First-principles data

We ran r2SCAN on KCu3PtO6 (R-3m) (remark: the magnetic order is undecided) and found that its magnetic moment is 0.18 Bohr magnetons per atom.
We ran r2SCAN+D4 on LiSbS₂ (#62) and found that its magnetic moment is 0.00 Bohr magnetons per atom.
When Sr₂Ni₃Te₂O₁₂ (#5) is calculated with r2SCAN (remark: the magnetic order is undecided), the magnetic moment is 0.19 Bohr magnetons per atom.
When VO (Amm2) is calculated with r2SCAN+U, the magnetic moment is 0.00 Bohr magnetons per atom.
When dititanium nitride (#62) is calculated with r2SCAN, the magnetic moment is 0.00 Bohr magnetons per atom.
When BaFeO₃ (#166) is calculated with r2SCAN+U (remark: the magnetic order is undecided), the magnetic moment is 0.00 Bohr magnetons per atom. In the lab, BaFeO3 (cubic perovskite, Pm-3m) shows a saturation moment per atom of 0.7 μB (powder, in a saturating field, magnetisation).
When cubic perovskite strontium cobaltite (#221) is calculated with r2SCAN, the magnetic moment is 0.57 Bohr magnetons per atom. As measured, it has a saturation moment per atom of 0.5 μB (cubic perovskite).
We ran r2SCAN+U on Fe₃OsO₈ (#65) and found that its magnetic moment is 0.00 Bohr magnetons per atom.
We ran PBE on La2Rh9B6 (P6/mmm) and found that its magnetic moment is 0.00 Bohr magnetons per atom.
We ran r2SCAN on RbY₂SbSe₂ (#164) and found that its magnetic moment is 0.00 Bohr magnetons per atom.
When CNBr (#59) is calculated with r2SCAN+D4, the magnetic moment is 0.00 Bohr magnetons per atom.
When Ag₂NiBr₆ (#148) is calculated with r2SCAN+rVV10, the magnetic moment is 0.44 Bohr magnetons per atom.